DFT results

compound	space group	case	method	remark	mean atomic volume [Å³/atom]	experiment
tetragonal barium peroxide	I4/mmm	-1.5% uniaxial strain along [110]	LDA	-	15.4	unstrained BaO2 (I4/mmm): volume = 16.33 Å³/atom (diffraction)
Al6GaP4As3	R3m	-	SevenNet-l3i5 (machine-learned potential)	-	21.9	-
LaPdGe	I41md	-	r2SCAN+rVV10	-	22.9	-
Al2Ga3N5	Imm2	-	r²SCAN	-	11.0	-
Ba2BiTaO6	C2/m	-	MACE-MPA-0 (machine-learned potential)	-	16.3	-
K2PdF3Cl	Amm2	-	r2SCAN+D3(BJ)-ATM	-	19.3	-
TlCuAgInCl6	R3	-	PET-OMat-S (machine-learned potential)	-	29.5	-
MgSe	R3m	+3% uniaxial strain along [1-100]	revTPSS	-	26.8	-
InGa2Al3Sb6	P3m1	-	r²SCAN	-	30.2	-
MgAs4O8	P-1	-	r2SCAN+D3(BJ)-ATM	-	13.8	-
KYSe2	C2/m	-	GGA-PBEsol	doubtful: it relaxed to a cell whose proportions differ from the given one's by over 8%	28.5	-
NbW	Cmmm	-	GGA-PBEsol	-	16.4	-
2H-tungsten disulfide	P63/mmc	+0.75% biaxial strain in the (0001) plane	LDA	-	17.3	unstrained WS2 (P63/mmc): volume = 17.68 Å³/atom (diffraction)
HfMoSn2S8	C2/m	at 1 GPa	PET-OMat-S (machine-learned potential)	-	23.1	-
vanadium monoboride	Pnma	-	SevenNet-0 (machine-learned potential)	-	9.2	VB (Cmcm): volume = 9.43 Å³/atom (diffraction)
HgZn3SSe3	P3m1	-	Stillinger-Weber (force field)	-	23.3	-
Ti2Si3C5	Imm2	-	PET-OMat-S (machine-learned potential)	-	11.6	-
Sc2RuP	Amm2	-	HSEsol	-	17.0	-
AlB2As2Sb	Imm2	-	GGA-PBEsol	-	17.6	-
NaMgBN2	I-4m2	-	LDA	-	14.3	-
Ag2CdGeTe3Se	Cm	-	MS0	-	30.1	-
Mn3Pd2PtNi6	C2/m	-	HSE06	doubtful: the cell isn't fully relaxed	13.5	-
YPd	Cmcm	+2.4% uniaxial strain along [010]	HSE06	-	22.6	-
Fr2K2OI2	I4/mmm	-	r²SCAN	-	42.0	-